formula; symmetry; case; experiment; functional; result
rock-salt zirconium carbide; -; -; -; MS2; density of electronic states g(E) within roughly 0.4 eV on either side of the Fermi level 0.144 states/eV per atom
Mg3PbSe4; P-43m; -; -; PET-OMat-S+D3(BJ) (machine-learned potential); ΔEf -0.94 eV per atom
Hf2Si; I4/mcm; on the lattice of Hf2Ge; -; DFT-PBEsol; "avg. NN distance rNN 2.740 Å; ⟨d⟩ from the Si site to its 10 NNs 2.763 Å"
titanium niobium molybdenum nitride Ti2NbMoN4; Cmmm, no. 65; -; -; DFT-r2SCAN; density of electronic states g(E) within roughly 0.2 eV on either side of the Fermi level 0.468 states/eV per atom
RuCuAl2 intermetallic; P4/mmm, no. 123; -; -; DFT-r2SCAN; incompressibility 173 GPa
Al2BP3; I-4m2, no. 119; uniaxial [100] strain of -1%; -; DFT-r2SCAN; me* 0.34 m_0
ilmenite-type cadmium titanate; -; -; CdTiO3 (phase not stated): bulk modulus = 214 GPa; DFT-PBEsol; incompressibility 167 GPa
perovskite KZnF3; Pm-3m; -; bulk modulus = 80 GPa (adiabatic); DFT-PBEsol; incompressibility 81 GPa
BN; F-43m; +0.5% biaxial strain in the (111) plane; -; DFT-PBE; "directionally averaged hole effective mass (harmonic mean) 0.522 m_0; energy relative to the unstrained structure 0.938 meV atom⁻¹; mean biaxial stress (tension positive) 4.987 GPa"
MgCd3Te4; Cm; -; -; DFT-PBEsol; volume 34.0 Å³/atom
sodium lithium fluoride Na2LiF3; Immm, no. 71; -; -; DFT-PBEsol; "direction-averaged optical dielectric constant 1.940; mean long-wavelength refractive index 1.393"
LaCo2B2; I4/mmm; -; -; DFT-PBEsol; ρλ along the c-axis 10.78 10⁻¹⁶ Ω m²
L10 PtZn; P4/mmm; -; volume = 14.40 Å³/atom (diffraction); DFT (LDA); volume 13.7 Å³/atom
NiAs-type nickel(II) telluride; P6_3/mmc, no. 194; -; volume = 18.45 Å³/atom (diffraction); DFT-PBE; volume 18.5 Å³/atom
RuPdSi2; P4/mmm; -; -; DFT-PBEsol; "unit cell dimension a 2.927 Å; lattice constant c 6.099 Å; density ρ 8.378 g/cm³; avg. NN distance rNN 2.551 Å"
YSeH; P-6m2, no. 187; uniaxial [11-20] strain of +0.8%; -; MACE-MPA-0+D3(BJ) (machine-learned potential); volume 16.5 Å³/atom